DFT results

- thorianite (thorium oxide): r2SCAN+rVV10 a-axis length 5.587 Å [experiment: a = 5.595 Å (thorianite, fluorite type)]
- CuCd(SeO3)2 [P21/c]: r2SCAN+D3 a-axis length 7.483 Å, cell length b 10.328 Å, lattice constant c 7.235 Å, lattice parameter β 93.61 deg
- L12-ordered Fe3Pt: DFT (PBE) a-axis length 3.738 Å [experiment: a = 3.76 Å (cP4)]
- columbite cobalt(II) niobate: revPBE a-axis length 14.319 Å, cell length b 5.837 Å, lattice constant c 5.090 Å [experiment: a = 14.148, b = 5.712, c = 5.045 Å (diffraction, on the paper's own axes)]
- cubic BAs [F-43m]: DFT (r2SCAN) a-axis length 4.784 Å [experiment: a = 4.78 Å (zincblende, 298 K)]
- 6H-perovskite Ba3MgSb2O9: B3LYP a-axis length 5.919 Å, lattice constant c 14.607 Å [experiment: a = 5.844, c = 14.409 Å (diffraction)]
- perovskite KCoF3 [Pm-3m]: AM05 a-axis length 4.045 Å [experiment: a = 4.071 Å (diffraction)]
- tetragonal gadolinium copper oxide [I4/mmm]: revPBE+D3 a-axis length 3.885 Å, lattice constant c 11.793 Å [experiment: a = 3.892, c = 11.878 Å (295 K, X-ray diffraction)]
- B2 MgAg [Pm-3m]: r2SCAN0 a-axis length 3.308 Å [experiment: a = 3.31 Å (β, cP2)]
- rock-salt caesium fluoride: HSE06+D3 a-axis length 5.949 Å [experiment: a = 6.02 Å (NaCl structure, 293 K)]
- tetragonal thallium gallium ditelluride [I4/mcm]: r2SCANh a-axis length 8.591 Å, lattice constant c 6.873 Å [experiment: a = 8.43, c = 6.858 Å (TlSe type, 298 K, X-ray powder diffraction)]
- Li2WO3(TeO3) [P21/c]: B3LYP a-axis length 5.441 Å, cell length b 13.363 Å, lattice constant c 8.569 Å, lattice parameter β 124.71 deg